Computed values

DFT-HSE06 gives a (11$\bar{2}$0)-oriented CdInPSe surface (R3m) (4.2-Å-thick slab) a γ$_{surf}$ of 0.4 J/m². HSE06+D3(BJ) gives Al substituting for Hf in HfS3 (P21/m) (1 in 8) (remark: doubtful: it includes the strain energy of another functional's geometry) an energy of substitution of 4.3 eV. rev-vdW-DF2 predicts that a (110)-oriented Rh$_5$SiZn$_4$ surface (P4/mmm) (6.2-Å-thick slab) has a DOS within ~0.2 eV of E$_F$ of 0.828 states/eV per atom. DFT-HSE06 predicts that IrPd$_3$Sc$_4$ (P4/mmm) has a DOS within ~0.4 eV of E$_F$ of 0.461 states/eV per atom. optPBE-vdW predicts that a (001)-oriented Au$_3$Pd$_4$Sn$_2$ surface (C2/m) (8.4-Å-thick slab) has a work function of 5.1 eV. r2SCAN+rVV10 gives a (11$\bar{2}$0)-oriented I$_6$KMnSb surface (P312) (7.6-Å-thick slab) a net magnetic moment μ of 0.6 μ_B/atom. DFT (LDA) predicts that CaCl$_4$Mn (P2/m) has a net magnetic moment μ of 0.8 μ_B/atom. DFT-PBEsol gives a Co$_{Rh}$ center (site 2 of 2) in RhSi$_2$ (C2/m) (sublattice concentration 1/12) a DOS within ~0.4 eV of E$_F$ of 0.281 states/eV per atom. SOGGA11 predicts that chalcopyrite-type CuN$_2$P has a calculated largest spacing between adjacent energy levels near the Fermi level of 1.583 eV and a calculated occupied-unoccupied gap of 1.583 eV. DFT-PBEsol predicts that an O$_{Cl}$ center in Br$_2$ClHK$_4$ (P2/m) (sublattice concentration 1/4) has a net μ$_{spin}$ per cell of 1 μB. vdW-DF2 predicts that a Mo$_{Cr}^{×}$ center in Cr$_2$Mo (Fd$\bar{3}$m) (supercell of 24 atoms) has a DOS within ~0.4 eV of E$_F$ of 1.299 states/eV per atom. DFT (LDA) gives CuY$_3$ (P4/mmm) a DOS within ~0.4 eV of E$_F$ of 1.357 states/eV per atom. DFT-r2SCAN gives CoPTa (Pnma) a volume per atom of 12 A^3/atom. vdW-DF3-opt2 predicts that Au$_3$Cu (R$\bar{3}$m) has a calculated band-gap energy of 0.0 eV. Measurements on Au3Cu (ordered L1_2, Pm-3m) find a band gap of 0 eV (metallic, no gap). HSEsol gives an isolated sheet of ClRhTe (C2/m) (2 monolayers) a calculated band-gap energy of 1.8 eV. In the lab, bulk ClRhTe (C2/m) shows a band gap of 0.7 eV (295 K, transmission EELS excitation onset). DFT-PBEsol gives a Sc$_{Cr}$ center in CrMgO$_3$ (R$\bar{3}$) (sublattice concentration 1/8) a DOS within ~0.4 eV of E$_F$ of 0.473 states/eV per atom, a near-E$_F$ spin polarization of 100 %, a net μ$_{spin}$ per cell of 13 μB and a maximum site-projected spin moment of 1.681 μB. rev-vdW-DF2 predicts that NbS$_6$SnZr (P3m1) has a DOS within ~0.4 eV of E$_F$ of 0.269 states/eV per atom. DFT (LDA) predicts that Bi substituting for Ge in Zn2GeSiN4 (I-4) (1 in 4) (remark: doubtful: the moment doesn't fit the electron count, so bands are partly filled on this k-mesh) has a net μ$_{spin}$ per cell of 0.777 μB and a maximum site-projected spin moment of 0.078 μB. HSEsol predicts that CuIn$_3$Pd$_2$ (P4/mmm) has a DOS within ~0.4 eV of E$_F$ of 0.235 states/eV per atom. DFT-HSE06 predicts that Au$_4$Yb (C2/m) has a DOS within ~0.4 eV of E$_F$ of 0.389 states/eV per atom. r2SCAN-L predicts that the (101) surface of Ta3Nb2Au (P4/mmm) (12.6 Å film) has a work function of 3.6 eV. r2SCAN+rVV10 predicts that a P$_{N}$ center (next to 6 Hf) in CHf$_3$N$_2$Zr (R3m) (sublattice concentration 1/8) has an energy of substitution of 2.6 eV. HSE12 gives ordered W$_{0.75}$Mo$_{0.25}$Mn$_2$ (P3m1) a DOS within ~0.4 eV of E$_F$ of 0.705 states/eV per atom. HSE06+D3(BJ) predicts that an isolated sheet of InSSbSe$_2$ (P3m1) (1L) has a m$_e$* of 0.16 m_e. SG4 predicts that TiRh4ZnInGa (I-4m2) has a DOS within ~0.4 eV of E$_F$ of 0.395 states/eV per atom. OFR2 gives a W$_{Zr}$ center in Fe$_3$VZr$_2$ (R$\bar{3}$m) (sublattice concentration 1/8) (remark: doubtful) a DOS within ~0.4 eV of E$_F$ of 0.990 states/eV per atom, a near-E$_F$ spin polarization of 1.38 %, a net μ$_{spin}$ per cell of 15.14 μB and a maximum site-projected spin moment of 1.844 μB. HISS predicts that the (100) surface of Cu3SbTe4 (I-42m) (12.1 Å film) (remark: doubtful: it includes the strain energy of another functional's geometry) has a γ$_{surf}$ of 0.5 J/m². DFT-r2SCAN predicts that CdMgO$_6$Zn$_4$ (C2/m) has a m$_e$* of 0.22 m_e. r2SCAN+SOC gives a (100)-oriented B$_2$CIr$_2$La surface (I4/mmm) (7.7-Å-thick slab) a DOS within ~0.2 eV of E$_F$ of 0.395 states/eV per atom. vdW-DF3-opt1 gives Ag$_3$AsO$_4$ (P$\bar{4}$3n) a volume per atom of 14 A^3/atom. Experimentally, it has a volume of 14.31 Å³/atom (diffraction). DFT-PBEsol predicts that the (0001) surface of Mg4PdAu2 (R-3m) (21.9 Å film) has a γ$_{surf}$ of 0.9 J/m². optB88-vdW predicts that Y3Cu3AlIn2 (Amm2) (remark: doubtful: it includes the strain energy of another functional's geometry) has a formation energy per atom of -0.5 eV/atom.